BiZn$_6$InSn$_4$O$_6$ (space group Cm, no. 8); r2SCAN+rVV10; volume 17.3 Å³ per atom
TlGdW$_2$O$_8$ (space group I$\bar{4}$, no. 82), (112) slab; r²SCAN; surface energy 0.27 J/m²
Li$_2$CdSiTe$_4$ (space group I$\bar{4}$, no. 82), (112) slab; r2SCAN+rVV10; surface energy 0.49 J/m²
delta-WN (space group P-6m2); r²SCAN; formation energy -0.15 eV per atom [observed: formation enthalpy -24.5 kJ/mol (δ, WC-type, 298 K)]
PbTiO$_4$ (space group Cmm2, no. 35); r2SCAN+rVV10; net magnetic moment 0.00 μB per atom
Sr$_3$CuNb$_2$O$_9$ (space group C2/m, no. 12), (001) slab; r2SCAN+U+rVV10 (remark: may be polar); surface energy 1.48 J/m²
Ti$_2$Nb$_2$C$_3$As (space group P6$_3$/mmc, no. 194); GGA-PBEsol; calculated band gap 0.00 eV
Sm$_5$Ag$_2$Sb (space group I4/mcm, no. 140), (103) slab; r2SCAN+rVV10; surface energy 1.18 J/m²
TlMn7O12 (space group Im-3), neutral O vacancy, O-rich; r²SCAN; formation energy 3.20 eV
Zn$_2$Sn$_3$Ta$_2$O$_{13}$ (space group P$\bar{1}$, no. 2); r²SCAN; electronic permittivity by r2SCAN 4.36
3R-MoSeS (space group R3m), (11-20) surface; r2SCAN+rVV10; surface energy 1.97 J/m²
BiCuO$_3$ (space group R3c, no. 161); r2SCAN+U; largest atomic moment 0.81 μB; magnetisation 0.00 T; lead of parallel spins over the best other order -149 meV per magnetic atom
Tl$_2$Ti$_5$O$_{11}$ (space group P2$_1$/m, no. 11); r2SCAN+U; net magnetic moment 0.00 μB per atom
La$_2$CdNiO$_6$ (space group P2$_1$/c, no. 14); r²SCAN; density 7.12 g/cm³; energy above competing phases 15 meV/atom; cohesive energy 5.47 eV/atom
Ti$_{13}$Se$_{10}$S$_{16}$ (space group P$\bar{3}$m1, no. 164), (0001) slab; r2SCAN+rVV10; surface energy 0.20 J/m²
β-bismuth oxide; r²SCAN (remark: no self-trapped carrier was found); electron self-trapping energy 0.00 eV
Hf$_2$NbC$_2$ (space group C2/c, no. 15); r²SCAN; volume 14.4 Å³ per atom
γ-silver tungstate (space group Fd$\bar{3}$m, no. 227); r²SCAN; calculated band gap 2.11 eV [observed: band gap 3.21 eV (powder, diffuse reflectance)]
Ge(SO3)(SeO3) (space group P213); HSE; calculated least direct gap 4.78 eV; calculated band gap with spin-orbit coupling 4.78 eV
Mg$_4$ZnO$_5$ (space group I4/m, no. 87); a hybrid's calculation of manganese's light (HSE06 ΔSCF on r2SCAN+U's structure, scaled to measurement); energy of Mn²⁺'s emission 1.65 eV
Ti$_8$N$_8$H (space group F$\bar{4}$3m, no. 216), non-spin-polarized; r²SCAN; formation energy -1.68 eV per atom
V$_4$Os (space group P4$_2$/m, no. 84); r²SCAN; net magnetic moment 0.00 μB per atom
Bi$_2$Al$_8$O$_{15}$ (space group C2/c, no. 15); HSE; calculated band gap 3.45 eV
IrPbSnGe (space group P2$_1$/c, no. 14); r²SCAN; density 11.02 g/cm³; energy above competing phases 132 meV/atom; cohesive energy 4.35 eV/atom; states at Fermi level 0.38 per eV per atom